Calculated properties

In experiments on Fe (Fm-3m) at ambient pressure, the volume is 11.58 Å³/atom (diffraction). Calculations on Fe (space group Fm-3m) (at 2.5 GPa) with MEAM (force field) yield a volume of 11.6 Å3/atom.
With rSCAN, we obtain for As$_{2}$MoTa (space group Imm2) (ε$_{biax}$ = -1% in the (100) plane) an electronic DOS in a window of about ±0.2 eV centered on the Fermi energy of 0.337 states/eV per atom, a ⟨v$_{F}$⟩ of 4.934 10⁵ m/s, an E(ε) − E(0) of 3.404 meV atom⁻¹ and an avg. in-plane stress (+ = tension) of -3.193 GPa.
With r2SCAN, we obtain for infinite-layer LaNiO$_{2}$ ((100) biaxial strain, ε$_{∥}$ = -3%, ε$_{⊥}$ = 0) a magnetic moment per atom of 0.23 μB per atom.
Calculations on Al$_{3}$PtTa$_{2}$ (space group R$\bar{3}$m) with HSE06 yield a volume of 15.4 Å3/atom.
With r2SCAN, we obtain for GaV (space group Cmcm) a lowest zone-centre optic mode frequency (negative when imaginary) of -27.24 cm^-1.
With PET-OMat-S (machine-learned potential), we obtain for MnSb$_{2}$ (space group Pnnm) (remark: without LO-TO splitting) a highest Γ-point phonon frequency of 284 cm^-1.
With r2SCAN, we obtain for Cd$_{3}$HgSTe$_{3}$ (space group Pm) (at p = 3 GPa) a volume of 30.8 Å3/atom.
Calculations on Cu$_{2}$MgS$_{4}$Sb (space group I$\bar{4}$2m) with r2SCAN yield a heat of formation of -0.57 eV per atom.